Calculated properties

Q: What does r2SCAN give for iridarsenite (iridium diarsenide)?
A: The elastic Debye temperature is 408.1 K.

Q: What does DD-r2SCANH give for Al1 In1 Se3 in Cc, #9?
A: The computed band gap is 2.56 eV.

Task: estimate the r2SCAN result for AgInSSe in I212121.
Answer: energy of formation -0.56 eV/atom

Q: What does optB88-vdW give for HgTe in P3221 (+2.4% shear strain between [11-20] and [0001])?
A: The lowest optical phonon at the zone centre (negative if imaginary) is 22.83 cm⁻¹.

Q: What does PBEsol give for Ba3 Cu2 O5 Sc2 Se2 in I4/mmm, #139 (remark: without LO-TO splitting)?
A: The top optical phonon is 713 cm-1.

Q: What does PBEsol give for Y6InAgZn4 in I4/mmm?
A: The energy of formation is -0.39 eV/atom.

Task: estimate the PET-OMAD-S (machine-learned potential) result for In7 Pb2 in P$\bar{3}$1m, #162.
Answer: energy of formation 0.01 eV/atom

Task: estimate the rev-vdW-DF2 result for CdI2-type hafnium(IV) selenide ([1$\bar{1}$00]–[11$\bar{2}$0] shear strain: +2.4%).
Answer: energy relative to the unstrained cell 2.125 meV/atom and shear stress 1.145 GPa

Q: What does rigid-ion Morse (force field) give for B1 zinc monoxide ([110]–[001] shear strain: +1.8%)?
A: The energy relative to the unstrained cell is 1.131 meV/atom and the shear stress is 2.224 GPa.

Q: What does r2SCAN give for theta-aluminum(III) oxide?
A: The computed band gap is 5.55 eV.
As measured, it has a band gap of 7.4 eV (θ).

Q: What does SevenNet-l3i5+D3(BJ) (machine-learned potential) give for ordered Cs$_{0.5}$Rb$_{0.5}$SbF$_4$ in C2, #5 (remark: doubtful: it relaxed to a cell whose proportions differ from the given one's by over 8%)?
A: The lowest optical phonon at the zone centre (negative if imaginary) is 38.57 cm⁻¹.

Q: What does LDA+SOC give for AlTe (aluminium monotelluride) in Fm$\bar{3}$m, #225 (-1.5% uniaxial deformation along [001])?
A: The computed band gap is 0.00 eV.

Q: What does TASK give for NaCl-type magnesium telluride?
A: The computed smallest direct gap is 4.309 eV.
Experimentally, MgTe (F-43m) has a band gap of 3.5 eV (quoted in the Experimental column of Table 1).

Q: What does r2SCAN give for Y2ZrN3 in P-3m1?
A: The lattice constant a is 3.367 Å, the lattice constant c is 8.319 Å, the density is 6.325 g/cm³ and the mean distance to the nearest neighbour is 2.358 Å.

Task: estimate the SCAN result for Nb1 Si2 Ti2 in P4/mbm, #127.
Answer: volume 15.3 Å³/atom

Task: estimate the PET-OMat-S (machine-learned potential) result for L12 Ni3Fe in Pm-3m.
Answer: volume 11.0 Å³/atom
In the lab, it shows a volume of 11.14 Å³/atom (diffraction).

Task: estimate the PET-OMAD-S (machine-learned potential) result for Ag1 Ga1 Zr1 in P$\bar{6}$m2, #187.
Answer: energy of formation -0.37 eV/atom

Q: What does HSE06 give for ordered PtS$_{1.75}$Te$_{0.25}$ in R3m, #160 (at the lattice parameters of Mo$_4$S$_7$Te)?
A: The computed band gap is 0.80 eV.

Task: estimate the HSE06 result for hcp Ag in P63/mmc (+2.25% shear strain between [0001] and [11-20]).
Answer: computed band gap 0.00 eV
Measurements on unstrained Ag (Fm-3m) find a band gap of 0 eV (a metal, no gap).

Task: estimate the HSE06 result for Sc2InAlN4 in Pm (remark: without LO-TO splitting).
Answer: top optical phonon 685 cm-1

Q: What does r2SCANh give for ScNaSSe in R3m (on the lattice of ScAgSSe)?
A: The computed smallest direct gap is 3.297 eV.

Q: What does HSE06 give for ordered BeHg$_{0.5}$Zn$_{0.5}$Te$_2$ in Cm, #8?
A: The volume is 27.0 Å³/atom.

Q: What does PET-OMat-S (machine-learned potential) give for delafossite CuAlO2 in R-3m (remark: without LO-TO splitting)?
A: The top optical phonon is 729 cm-1.
Experimentally, it has a highest zone-centre phonon of 767.2 cm⁻¹ (rhombohedral delafossite, Raman spectroscopy).

Q: What does r2SCAN give for ordered In$_{0.4}$Al$_{0.6}$As$_{0.6}$Sb$_{0.4}$ in R3m, #160?
A: The lowest optical phonon at the zone centre (negative if imaginary) is 29.81 cm⁻¹.

Q: What does SevenNet-0 (machine-learned potential) give for Mg1 Pb3 Se2 Te2 in R3m, #160 (+2% biaxial strain in (10$\bar{1}$0), no Poisson relaxation)?
A: The lowest optical phonon at the zone centre (negative if imaginary) is 27.58 cm⁻¹.

Task: estimate the HSE12s result for Au1 Ba2 Pt1 in Amm2, #38 (pressure: 6 GPa).
Answer: volume 28.3 Å³/atom

Task: estimate the r2SCAN result for ordered AlAs$_{0.75}$Sb$_{0.25}$ in Pmm2, #25 (-0.5% biaxial strain parallel to (001)).
Answer: lowest optical phonon at the zone centre (negative if imaginary) 72.46 cm⁻¹, mean lattice thermal conductivity at 300 K 51.65 W/(m K) and mean lattice thermal conductivity at 300 K with a single isotope of each element 52.49 W/(m K)

Task: estimate the r2SCAN+D3(BJ)-ATM+SOC result for Al1 In5 P4 Sb2 in P3m1, #156 (-1.5% uniaxial deformation along [1$\bar{1}$00]).
Answer: volume 27.2 Å³/atom

Task: estimate the MACE-MPA-0 (machine-learned potential) result for Co3 Ga4 Mn1 in P4/mmm, #123.
Answer: energy of formation -0.26 eV/atom

Task: estimate the PET-MAD-S 1.6 (machine-learned potential) result for Ru2Al3 in I4/mmm.
Answer: volume 13.6 Å³/atom

Task: estimate the r2SCAN result for Ag1 Al2 Ru2 Ti1 in Cmmm, #65 (remark: without LO-TO splitting).
Answer: top optical phonon 340 cm-1

Q: What does MEAM (force field) give for B2 TiCo (+1% biaxial strain parallel to (110))?
A: The volume is 12.6 Å³/atom.